Calculated properties

[optB88-vdW] Zr2CN in #166, (11-20) surface plane, 6.5 Å thick film (remark: doubtful: it includes the strain energy of another functional's geometry): specific surface energy = 3.21 J/m2
[r2SCAN+D3(BJ)] Mg2SnS3 in #164, (10-10) surface plane, 13.1 Å thick film: computed energy band gap = 1.26 eV
[PET-OMat-S (machine-learned potential)] La2AuZn in #123: heat of formation = -0.56 eV atom⁻¹
[PBE+D3(BJ)] CuPt-ordered In0.5Ga0.5Sb, (11-20) surface plane, 6.6 Å thick film: computed energy band gap = 0.00 eV [observed: bulk In0.5Ga0.5Sb (alloy, F-43m): band gap = 0.43 eV]
[GGA-PBE] WGe in #198, (001) surface plane, 7.5 Å thick film: specific surface energy = 1.66 J/m2
[GGA-PBEsol] YScAlN3 in P3m1, (11-20) surface, 8.0 Å film: mean distance to the closest neighbouring atom = 2.061 Å, extent of the slab's atomic coordinates along the surface normal = 6.869 Å, minimum nearest-neighbour distance = 1.869 Å
[GGA-PBE] CeAgZnAs2 in #156: magnetic moment per atom = 0.20 μB per atom
[GGA-PBE] rutile-type SiO2, (110) surface plane, 9.0 Å thick film: specific surface energy = 1.15 J/m2 [observed: SiO2 (phase not stated): mean surface energy = 0.287 J/m² (surface free energy in vacuo)]
[r2SCAN+D3(BJ)] Mg3Sb2 in #12, neutral antimony vacancy, in-plane strain: -2% biaxial, plane: (10-10), cell size: 30 atoms, μ_Mg at the Mg-rich limit (remark: doubtful: it includes the strain energy of another functional's geometry): defect formation energy = 1.79 eV
[PBE+D3(BJ)] MoReS2Se2 in P21/m: electronic density of states near the Fermi level (within about 0.4 eV) = 0.404 states/eV per atom
[GGA-PBE] ordered Si0.5Ge0.25Sn0.25 in #160: unit-cell edge length a = 4.112 Å, lattice parameter c = 20.34 Å, volumetric mass density = 4.140 g/cm3, mean distance to the closest neighbouring atom = 2.477 Å, minimum interatomic distance excluding H atoms = 2.421 Å
[GGA-PBEsol] Al5GaN6 in C2/m: unit-cell edge length a = 4.994 Å, unit-cell edge length b = 8.648 Å, lattice parameter c = 4.994 Å, volumetric mass density = 4.715 g/cm3, mean distance to the closest neighbouring atom = 2.016 Å, average distance between Ga and its 6 nearest neighbours = 2.072 Å
[r2SCAN+SOC] W3Mo in Cmmm, (010) surface, 4.5 Å film: specific surface energy = 3.27 J/m2
[GGA-PBEsol] ordered W0.5Mo0.5Si2 in #123, (101) surface plane, 11.9 Å thick film: work function φ = 5.06 eV
[GGA-PBE] Sc2InN3 in #139: VRH shear modulus G = 122.5 GPa, Young's modulus E in the Hill approximation = 300.6 GPa, second-order elastic constant C11 = 374.4 GPa, second-order elastic constant C12 = 68.64 GPa, second-order elastic constant C13 = 117.2 GPa, second-order elastic constant C33 = 298.8 GPa
[PET-MAD-S 1.6 (machine-learned potential)] Bi3SbSe4Te2, isolated sheet: E_mix (reference: Bi2Se2Te and Sb2Se2Te sheets of the same type) = -0.237 meV atom⁻¹
[GGA-PBEsol] ordered Ge0.5Si0.5O2 in #14, silver dopant on a silicon site, 1-in-6 replacement: unit-cell edge length a = 5.201 Å, unit-cell edge length b = 4.366 Å, lattice parameter c = 5.207 Å, mean dopant–neighbour distance over the 6 closest atoms = 2.008 Å, relative change in volume per atom = 4.136 %
[GGA-PBEsol] w-AlN, (10-10) surface plane, 8.1 Å thick film: electron affinity (EA) = 3.16 eV [observed: AlN (wurtzite, P63mc): electron affinity = 1.9 eV (298 K)]
[HSE] Na2BiSbO4 in C2 (remark: doubtful: it includes the strain energy of another functional's geometry): ΔH_mix relative to NaBiO2 (C2/c) and NaSbO2 (C2/c) = -1.364 meV atom⁻¹
[MACE-MPA-0 (machine-learned potential)] AgGaO2 in #122, (110) surface plane, 7.2 Å thick film: specific surface energy = 0.84 J/m2
[GGA-PBE] YPt2Si2 in P4/nmm, (100) surface, 8.4 Å film: specific surface energy = 1.26 J/m2
[GGA-PBEsol] L12 Ni3Mn in Pm-3m: unit-cell edge length a = 3.505 Å, volumetric mass density = 8.911 g/cm3, mean distance to the closest neighbouring atom = 2.478 Å, minimum nearest-neighbour distance = 2.478 Å [observed: a = 3.59 Å (L1_2)]
[GGA-PBEsol] tetragonal BaTiO3 in P4mm (remark: doubtful): lattice parameter c = 4.070 Å [observed: a = 3.999, c = 4.04 Å (powder XRD)]
[r²SCAN] Na2ZnHfO4 in C2/m, (010) surface, 6.3 Å film: mean distance to the closest neighbouring atom = 2.062 Å, extent of the slab's atomic coordinates along the surface normal = 5.040 Å, minimum nearest-neighbour distance = 1.942 Å